First-principles data

With r2SCAN+U, we obtain for Ti3ScO6 (P1) a maximum local magnetic moment of 0.66 μ_B, a μ0M of 0.00 T and a magnetic energy difference ΔE = E_other − EFM (lowest-energy other order) of -4 meV per magnetic atom.
Calculations on CoKCsH3 (Pnnm) with DFT (r2SCAN) (remark: the magnetic order is undecided) yield a maximum local magnetic moment of 1.16 μ_B, a μ0M of 0.09 T, a magnitude of the spin polarization at the Fermi level of 33 % and a magnetic energy difference ΔE = E_other − EFM (lowest-energy other order) of 0.4 meV per magnetic atom.
Calculations on Ni3MoTi4 (Cmcm) with DFT (r2SCAN) (remark: the magnetic order is undecided) yield a maximum local magnetic moment of 0.39 μ_B, a μ0M of 0.05 T, a magnitude of the spin polarization at the Fermi level of 0.00 % and a magnetic energy difference ΔE = E_other − EFM (lowest-energy other order) of 0.0 meV per magnetic atom.
With r2SCAN+U, we obtain for FeBiO3 (Pc) a maximum local magnetic moment of 3.77 μ_B, a μ0M of 0.00 T and a magnetic energy difference ΔE = E_other − EFM (lowest-energy other order) of -156 meV per magnetic atom. When FeBiO3 (R3c) is measured, the ordered moment is 3.75 μB (for Fe) and the saturation magnetisation is 0.01488 T (film, 298 K, weak ferromagnetism, maximum field 2387 kA/m).
With DFT (r2SCAN), we obtain for Ta2Zr5La3 (Pmc21) a maximum local magnetic moment of 0.15 μ_B, a μ0M of 0.00 T and a magnitude of the spin polarization at the Fermi level of 6 %.
With DFT (r2SCAN), we obtain for Sm6Fe2Ga (Immm) (remark: 4f moments left out) a maximum local magnetic moment of 2.47 μ_B, a μ0M of 0.00 T, a magnitude of the spin polarization at the Fermi level of 0.00 % and a magnetic energy difference ΔE = E_other − EFM (lowest-energy other order) of -22 meV per magnetic atom.
With DFT (r2SCAN), we obtain for GaBe2Cu2Co2Mn (P4/mmm) a maximum local magnetic moment of 3.91 μ_B, a μ0M of 0.00 T, a magnitude of the spin polarization at the Fermi level of 0.00 % and a magnetic energy difference ΔE = E_other − EFM (lowest-energy other order) of -65 meV per magnetic atom.
Calculations on MnDySi (Pnma) with DFT (r2SCAN) (remark: 4f moments left out) yield a maximum local magnetic moment of 3.62 μ_B, a μ0M of 0.00 T, a magnitude of the spin polarization at the Fermi level of 0.00 % and a magnetic energy difference ΔE = E_other − EFM (lowest-energy other order) of -132 meV per magnetic atom. In experiments on it, the ordered moment is 9.1 μB (for Dy, 2 K, powder neutron diffraction).